Simulation summary

According to PBEsol, ilmenite TiFeO3 (space group R-3) has a density of 4.981 g cm⁻³, a ⟨dNN⟩ of 1.921 Å, an a-axis lattice constant of 5.024 Å, a lattice parameter c of 13.88 Å and a smallest separation between any iron atom and another atom of 2.027 Å. In the lab, it shows a density of 4.8 g/cm³ (ilmenite, average for mineral) and a = 5.093, c = 14.055 Å (ilmenite, 298 K, X-ray diffraction). According to Stillinger-Weber (force field), CdHgSTe (space group R3m) (-1.5% biaxial strain in the (0001) plane) has a cell volume per atom of 29 Å3/atom. According to PBEsol, ZrPt₂Se₆ (space group P-3m1) (same cell size and shape as TiPt₂Se₆) has a density of states N(E) averaged over approximately EF ± 0.2 eV of 0.165 states/eV per atom. At the PBEsol level, Tl₂AuCuO₂ (space group C2/m) shows a formation energy per atom of -0.4 eV per atom. At the r2SCAN level, a two-dimensional structure of Sb₂Se₂Te (+1.5% in-plane uniaxial strain perpendicular to the shortest lattice vector) shows an electron band mass of 0.12 mₑ. According to PBEsol, Mg₂SSe (space group P3m1) (uniaxially strained by +2% along [0001]) has an a-axis lattice constant of 4.094 Å, a lattice parameter c of 6.738 Å, a density of 2.711 g cm⁻³, a ⟨dNN⟩ of 2.486 Å, a smallest first-neighbour distance of sulfur of 2.461 Å and a distance from sulfur to the furthest atom in its first coordination sphere of 2.479 Å. According to LAK, Y₂FeAlO₆ (space group Fm-3m) (P = 20 GPa) has a density of states N(E) averaged over approximately EF ± 0.2 eV of 0.376 states/eV per atom, a DOS spin polarization near EF of -100 % and a maximum atom-resolved spin moment of 0.878 μB. At the PBEsol level, InAl3O6 (space group R3) (+1.6% biaxial strain in the (0001) plane) (remark: doubtful) shows a reciprocal of the direction-averaged inverse hole effective mass of 2.788 mₑ. At the SevenNet-l3i5 (machine-learned potential) level, GdInO₃ (space group C2/m) shows a lowest optical-branch frequency at the BZ center (negative for an imaginary mode) of 55.72 cm-1. According to r2SCAN, NaFeO₂ (space group C2/m) (uniaxially strained by +1% along [001]) has a net magnetization of 0.0 Bohr magnetons per atom. In experiments on unstrained NaFeO2 (R-3m), the saturation moment per atom is 1.25 μB (in a saturating field, pulsed-field magnetization to 25 T). At the PBE level, ScSn₂TaO₆ (space group Pmm2) shows a cell volume per atom of 14 Å3/atom. According to PBE+U, K₃RbCr₂O₈ (space group P-3m1) (remark: doubtful) has a reciprocal of the direction-averaged inverse hole effective mass of 4.739 mₑ. At the PBE level, MoSiAs (space group P4/nmm) shows a c33 of 268.6 GPa, a c44 of 87.28 GPa, a ν (Hill average) of 0.278, a longitudinal wave speed cL in a polycrystal of 6.199 km/s, a polycrystalline transverse sound velocity of 3.438 km/s and a ΘD (elastic) of 456.6 K. According to HSE06@PBE, a two-dimensional structure of SnSeS (in-plane εxx = εyy = +3%) has a theoretical direct gap Eg,dir of 1.848 eV. According to PBEsol, Rb₃ZnCl₅ (space group I4/mcm) has an a-axis lattice constant of 8.733 Å, a lattice parameter c of 14.01 Å, a density of 3.103 g cm⁻³ and a ⟨dNN⟩ of 2.714 Å. At the HSE06@PBE level, Hg₂ZnSe₃ (space group C2) shows a theoretical direct gap Eg,dir of 1.688 eV.